Compound, Symmetry, Case, Functional, Result, lab value
RbSiH2, C2, -, HSE06 hybrid DFT, calculated smallest direct gap 2.983 eV; hole mass (harmonic mean over directions) 2.112 m_e; shear modulus (Hill average) 3.48 GPa; Young's modulus (Hill average) 9.28 GPa; Poisson's ratio (Hill average) 0.334; longitudinal speed of sound in a polycrystal 2.679 km/s, -
K2TiH6, #189, same cell size and shape as K2HfH6, HSE06 hybrid DFT, calculated smallest direct gap 4.010 eV, -
Cs2Au2Se3S, Amm2, -, HSE06 hybrid DFT, calculated smallest direct gap 2.176 eV; hole mass (harmonic mean over directions) 1.103 m_e, -
Ga2SeTe2, #44, "+3% (001) biaxial strain, out-of-plane dimension fixed", DFT-LDA, calculated smallest direct gap 0.816 eV, "unstrained Ga2SeTe2 (defect zincblende, vacancies without long-range order, F-43m): band gap 1.27 eV (optical transmission and reflectance)"
Hg6SeSTe4, C2, -, DD-RSH-CAM+SOC, calculated smallest direct gap 1.478 eV, -
VNO2F6, #65, -, rVV10, calculated smallest direct gap 3.018 eV, -
Mo3S3Se2Te, #8, -, HSE06+D3(BJ), calculated smallest direct gap 1.711 eV; hole mass (harmonic mean over directions) 0.770 m_e; shear modulus (Hill average) 49.31 GPa; Young's modulus (Hill average) 119.3 GPa; Poisson's ratio (Hill average) 0.209, -
potassium lutetium sulfide (KLuS2), #166, same cell size and shape as KInS2, DD-r²SCANH, calculated smallest direct gap 4.758 eV, -
ZnCN2, R-3m, -, HSE06 hybrid DFT, calculated smallest direct gap 4.762 eV, -
chalcopyrite silver aluminum telluride, -, [110] axis strained uniaxially by +1.6%, BLYP, calculated smallest direct gap 1.152 eV, unstrained AgAlTe2 (I-42d): band gap 2.27 eV
CaLaZnTaO6, #8, -, r2SCAN meta-GGA, calculated smallest direct gap 4.266 eV, -
ordered AlAs0.5Sb0.5, #122, +2.4% equibiaxial strain in (001), mTASK, calculated smallest direct gap 2.121 eV, -
HfSnO4, #11, -, DD-r²SCANH, calculated smallest direct gap 5.237 eV, -
GaPO4, I-4, +1.5% uniaxial strain along [110], r2SCAN meta-GGA, calculated smallest direct gap 5.753 eV, unstrained GaPO4 (P3121): band gap 7.1 eV
BTe, P-3m1, -, HSE06+D3, calculated smallest direct gap 3.421 eV, -
Ga2AlPSb2, #44, -, RS-DDH, calculated smallest direct gap 0.745 eV, -
CuIn3P2S2, P-4m2, -, HSE12s, calculated smallest direct gap 1.306 eV; shear modulus (Hill average) 31.42 GPa; Young's modulus (Hill average) 81.71 GPa; elastic constant C11 124.0 GPa; elastic constant C12 31.69 GPa; elastic constant C13 53.99 GPa, -
La3YS6, #156, -, HSE06 hybrid DFT, calculated smallest direct gap 3.132 eV, -
gallium monoxide (GaO), #44, "under uniaxial strain of +1% in the [010] direction, other dimensions fixed", LAK, calculated smallest direct gap 2.017 eV, -
AlB3N3P, Cm, -, AM05, calculated smallest direct gap 0.969 eV, -
TiSi5C6, P3m1, -, RS-DDH, calculated smallest direct gap 1.872 eV, -
SiO2, Pnma, -, optB88-vdW, calculated smallest direct gap 6.185 eV, "SiO2 (P42/mnm): optical gap 8.75 eV (single crystal, 290 K, optical absorption threshold)"
B4P3Sb, #38, -, DFT (PBEsol), calculated smallest direct gap 0.520 eV, -
RbB2NbO6, #148, same cell size and shape as KB2NbO6, GW (G₀W₀@HSE06), calculated smallest direct gap 5.076 eV, -
wolframite-type InVO4, P2/c, at 3 GPa, RS-DDH, calculated smallest direct gap 3.149 eV, -
indium oxide (In2O3), #148, +0.75% [11-20]/[1-100] shear strain, evGW0@PBEsol, calculated smallest direct gap 2.497 eV, unstrained In2O3 (Ia-3): band gap 2.7 eV
PbTe2, #58, -, LC-ωPBE, calculated smallest direct gap 4.919 eV, -
Sr2CaS3, #164, -, M05, calculated smallest direct gap 5.205 eV, -
Mg4CdZnO6, P-3m1, "-2.4% uniaxial strain along [0001], other dimensions held", DFT (PBEsol), calculated smallest direct gap 2.386 eV, -
CdZn2SSe2, #119, same cell size and shape as MgZn2SSe2, DD-r²SCANH, calculated smallest direct gap 2.522 eV, -
alumina (Al2O3), #148, -, DFT-LDA, calculated smallest direct gap 6.127 eV, "Al2O3 (α, R-3c): band gap 8.7 eV (single crystal)"
strontium hafnate (SrHfO3), #63, "+3% (001) biaxial strain, out-of-plane dimension fixed", DD-r²SCANH+SOC, calculated smallest direct gap 5.868 eV, "SrHfO3 (Pnma): band gap 6.1 eV (film, spectroscopic ellipsometry)"